{"compound": "monoclinic InSe", "system": "sheet, number of layers: 2", "method": "HSE06@PBE", "theoretical direct band gap [eV]": 2.264, "lab value": "bulk InSe (hexagonal layered): smallest direct gap 1.4 eV"}
{"compound": "Pb4Ti2Sb2O13", "space_group": "No. 44", "system": "neutral Sb vacancy (VSb), pure-element reservoirs, 42-atom supercell", "method": "r2SCAN meta-GGA", "remark": "doubtful: it includes the strain energy of another functional's geometry", "defect formation energy [eV]": 11.41}
{"compound": "Li11Mg", "space_group": "No. 187", "system": "neutral Li vacancy (VLi) (site 3 of 6), 48-atom supercell", "method": "GGA-PBEsol", "density of states N(E) averaged over approximately EF ± 0.4 eV [states/eV per atom]": 0.460}
{"compound": "ordered W0.5Mo0.5SSe", "space_group": "No. 156", "method": "HSE06 hybrid DFT", "theoretical largest energy gap near the Fermi level [eV]": 1.168, "theoretical energy gap between occupied and unoccupied states [eV]": 1.168, "lab value": "W0.5Mo0.5SSe (alloy, P63/mmc): optical gap 1.74 eV (nanostructure, UV-Vis absorbance)"}
{"compound": "AlAs(110)", "system": "10.0 Å thick", "method": "CHGNet 0.3.0 (machine-learned potential)", "surface energy σ [J/m^2]": 0.42}
{"compound": "Si4GeC3", "space_group": "P3m1", "method": "GFN1-xTB (tight binding)", "volume per atom [A^3/atom]": 14.4}
{"compound": "2H-TaS2", "space_group": "P63/mmc", "system": "sheet, 2 layers", "method": "PBE+D3(BJ)", "electron work function [eV]": 5.93, "lab value": "TaS2 (P63/mmc): work function 5.6 eV"}
{"compound": "InAs", "space_group": "No. 205", "method": "GGA-PBEsol", "lattice parameter a [Å]": 7.423}
{"compound": "Hg2SeTe", "space_group": "Pmc21", "system": "(010) surface, 7.7 Å film", "method": "GGA-PBE", "ionization potential [eV]": 4.83}
{"compound": "Ba4FeNiO8", "space_group": "No. 7", "method": "r²SCAN+rVV10", "density of states N(E) averaged over approximately EF ± 0.4 eV [states/eV per atom]": 0.234, "degree of spin polarisation around EF [%]": 86.58, "largest atomic spin magnetic moment [μB]": 2.691}
{"compound": "monoclinic MoTe2", "method": "PBE+D3(BJ)", "volume per atom [A^3/atom]": 24.0, "lab value": "MoTe2 (P63/mmc): volume 24.96 Å³/atom (diffraction)"}
{"compound": "Zn3SSe2", "space_group": "P3m1", "system": "(11-20) surface, 4.0 Å film", "method": "HSE06@PBE", "electron affinity χ [eV]": 3.13}
{"compound": "Y2Zr2O7 pyrochlore", "method": "B3LYP", "theoretical largest energy gap near the Fermi level [eV]": 4.814, "theoretical energy gap between occupied and unoccupied states [eV]": 4.814}
{"compound": "ordered W0.8Mo0.2C", "space_group": "No. 8", "system": "neutral C vacancy (VC) (site 5 of 5), pure-element reservoirs, 30-atom supercell", "method": "vdW-DF-C09", "remark": "doubtful: it includes the strain energy of another functional's geometry", "defect formation energy [eV]": 2.94}
{"compound": "In3Ga2AlP6(100)", "space_group": "No. 5", "system": "6.0 Å thick", "method": "HSE06@PBE", "theoretical E_gap [eV]": 1.27}
{"compound": "PbSnSeTe", "space_group": "R3m", "method": "GGA-PBEsol", "lattice parameter a [Å]": 4.380, "cell parameter along the c axis [Å]": 21.45}
{"compound": "CsBC7", "space_group": "No. 38", "method": "PBE+D3", "theoretical largest energy gap near the Fermi level [eV]": 0.407, "theoretical energy gap between occupied and unoccupied states [eV]": 0.407}
{"compound": "HfZrSeS3O2", "system": "As-on-O substitution (AsO) (next to 1 S) in a sheet, -2% in-plane biaxial strain, 25% As doping", "method": "HSE06 hybrid DFT", "remark": "doubtful", "electron work function [eV]": 5.28}
{"compound": "ordered Cd0.5Zn0.5Se", "space_group": "No. 160", "method": "MACE-MPA-0 (machine-learned potential)", "formation enthalpy [eV per atom]": -0.66}
{"compound": "BaSnF4", "system": "neutral Ba vacancy (VBa) in a sheet, 24-atom supercell", "method": "PBE+D3", "remark": "doubtful", "theoretical largest energy gap near the Fermi level [eV]": 3.340}
{"compound": "ordered In0.5Ga0.5S0.5Se0.5", "system": "As-on-S substitution (AsS) in a sheet, 1 out of 9", "method": "HSE06@PBE", "remark": "doubtful", "total magnetization of the cell [μB]": 1}
{"compound": "willemite-II Si3N4", "space_group": "I-43d", "system": "neutral Si vacancy, 28-atom cell, Si-rich", "method": "r2SCAN meta-GGA", "remark": "doubtful: it includes the strain energy of another functional's geometry", "defect formation energy [eV]": 10.45}
{"compound": "Hf2CN", "space_group": "No. 166", "system": "O-on-N substitution (ON), 1 out of 7", "method": "r2SCAN meta-GGA", "density of states N(E) averaged over approximately EF ± 0.4 eV [states/eV per atom]": 0.217}
{"compound": "ordered Mg0.25Zn0.375Cd0.375O", "space_group": "No. 6", "method": "RPBE", "electron effective mass m* [m_0]": 0.17}